Simulation summary

r²SCAN gives Rh3Pa3Sb4 (Imm2) a volume of 24 Å^3/atom.
r²SCAN+rVV10 gives SiS2 (silicon disulfide) (P-4m2) a formation energy per atom of -0.7 eV atom⁻¹. When SiS2 (Ibam) is measured, the formation enthalpy is -250.6 kJ/mol, or -0.8658 eV/atom (298 K).
r²SCAN+rVV10 predicts that NbSI3 (C2) has a formation energy per atom of -0.6 eV atom⁻¹.
Boltzmann equation in the hybrid HSE06, with Zr's mass set to 178.5 predicts that Zr2Ta2O9 (Amm2) (temperature: 300, mass of: Zr, mass: 178.5) has a wave-like tunneling fraction of κL at 300 K from the HSE06 Boltzmann transport equation with one element's atomic mass altered of 6.42 %, a Γ_4ph/Γ_total of heat-carrying modes (300 K, BTE, HSE06, modified mass for one element) of 9.5 %, a Λ50% of κL accumulation (300 K, BTE, HSE06, one element's mass changed) of 16.4 nm, an a-axis lattice thermal conductivity at 300 K (BTE, HSE06, atomic mass of one element modified) of 3.80 W m-1 K-1, a BTE-calculated LTC along the b axis at 300 K using the HSE06 hybrid functional with one element assigned a different mass of 12.29 W m-1 K-1 and a HSE06 phonon thermal conductivity in the c direction at 300 K from the Boltzmann transport equation with the mass of one atomic species changed of 9.67 W m-1 K-1.
HSE predicts that KCsI2 (R-3m) has a theoretical minimum vertical gap between the valence and conduction bands of 4.94 eV.
r²SCAN+rVV10, from the optical spectrum gives InSb10Te (P3m1) a free-carrier plasma energy of 2.58 eV.
r²SCAN predicts that CoCaN (P42/mmc) has a maximum local magnetic moment of 1.40 μB, a magnetization of 0.00 T and an energy of the lowest non-ferromagnetic order relative to the ferromagnetic state of -241 meV per magnetic atom.
GGA-PBEsol gives RuTiBa3O6 (R-3c) a modulus of elasticity in shear of 54 GPa and an elastic modulus of 142 GPa.
Boltzmann transport at a constant relaxation time (r²SCAN's bands fitted to HSE06's, with spin-orbit coupling) predicts that RhCsTe2 (P63/mmc) (temperature: 600, bands: hse06, doping: 21) has a thermoelectric power for 10²¹ electrons/cm³ at 600 K assuming a constant relaxation time of -93 μV K⁻¹, a conductivity effective mass m*c at 600 K for an electron concentration of 10²¹ cm⁻³ of 0.57 m0, a Nv*K* (n-type, n = 10²¹ cm⁻³, T = 600 K) of 5.0, a (S²σ)_max for electron doping (CRTA, τ = 10 fs, T = 600 K) of 47.6 μW/(cm K²), a peak thermoelectric power factor (PF) for electrons along the most favorable axis at 600 K with a constant relaxation time of 10 fs of 57.3 μW/(cm K²) and an n-type power factor anisotropy at 600 K (best-axis peak over worst-axis value at the same doping) of 2.0.
r²SCAN predicts that CuBO2 (I-42d) has a theoretical Eg of 1.1 eV.
r²SCAN+rVV10 predicts that MgSb2I2 (R-3m) has a modulus of elasticity in shear of 11 GPa and an elastic modulus of 28 GPa.
GGA-PBEsol predicts that ThFe2Si2 (I4/mmm) has a density of 8.72 g/cm³, an energy relative to competing phases of -86 meV atom⁻¹ and a total DOS at the Fermi energy of 0.65 per eV per atom.
r²SCAN predicts that V5B6 (Cmmm) has a bulk modulus B0 of 291 GPa.
G0W0 with spin-orbit coupling predicts that HfTe2O6 (P21/c) has a theoretical Eg of 5.7 eV.
PBEsol, Reuss's bound at 300 K gives B2 nickel monoaluminide a PBEsol Reuss bulk modulus KR at 300 K of 164.7 GPa. In the lab, it shows a bulk modulus of 158 GPa.
r²SCAN gives ZnLi3Na3O4 (P63mc) a density of 3.09 g/cm³, an energy relative to competing phases of 94 meV atom⁻¹ and a cohesive energy of 3.50 eV atom⁻¹.
r²SCAN predicts that n = 2 Ruddlesden–Popper Ti2Sr3O7 has a density of 5.05 g/cm³, an energy relative to competing phases of -2 meV atom⁻¹ and a cohesive energy of 6.28 eV atom⁻¹.
phonons at Γ and the response to a field (r²SCAN+rVV10) gives AuS (P21/c) (temperature: 600, bands: hse06, carriers: holes, doping: 19) a low-frequency dielectric constant used as input to AMSET of 12.4 and an effective polar phonon energy of 15 meV.
AMSET without the carriers' screening of phonons (r²SCAN's bands fitted to HSE06's, with spin-orbit coupling) gives SnYNaTe3 (Imm2) (temperature: 600, bands: hse06, carriers: holes, doping: 19) an AMSET-predicted Seebeck coefficient α at nh = 10¹⁹ cm⁻³ and T = 600 K of 375 μV K⁻¹, a maximum p-type power factor at 600 K from AMSET of 16.7 μW/(cm K²), a p-type PF_max (AMSET, best axis, 600 K) of 46.4 μW/(cm K²), a p-type power factor anisotropy at 600 K (AMSET, best-axis peak over worst-axis value at the same doping) of 30.5 and a ZT_max (p-type, T = 600 K, κph assumed) of 0.53.
r²SCAN predicts that NiCaC (P42/mmc) has a density of 3.89 g/cm³, an energy relative to competing phases of 192 meV atom⁻¹ and a cohesive energy of 4.83 eV atom⁻¹.
r²SCAN gives ThNd7B48 (Pm-3m) a density of 5.20 g/cm³, an energy relative to competing phases of 1 meV atom⁻¹ and a total DOS at the Fermi energy of 0.12 per eV per atom.
an optimally tuned hybrid (PBE-based) gives AlC2P (I-42d) a theoretical optimally tuned hybrid-functional separation between the lowest direct gap and the fundamental gap of 0.00 eV, a tuned short-range exact-exchange admixture of 23.9 % and a WF spread Ω for the orbital used to tune the hybrid of 1.36 Å².
r²SCAN+U predicts that NaCrSe2O6 (P3) has a bulk modulus B0 of 48 GPa.
r²SCAN predicts that MgO (magnesia) (F-43m) (temperature: 300) has a r2SCAN-BTE phonon thermal conductivity at 300 K, maximised over all directions of 126.69 W m-1 K-1, a κL (avg., isotopically pure, 300 K, r2SCAN-BTE) of 143.08 W m-1 K-1, a proportion of heat-carrying phonon scattering due to four-phonon interactions in an r2SCAN BTE calculation at 300 K of 4.0 %, a r2SCAN BTE mean free path Λ50 at 50% thermal conductivity accumulation at 300 K of 65.7 nm, a phononic thermal conductivity κph parallel to the crystallographic a axis at 300 K from the BTE at the r2SCAN level of 126.69 W m-1 K-1 and a lattice thermal cond. κ_latt ∥ b (T = 300 K, r2SCAN, Boltzmann eq.) of 126.69 W m-1 K-1. Experimentally, MgO (Fm-3m) has a thermal conductivity of 37.7 W/(m K) (298 K).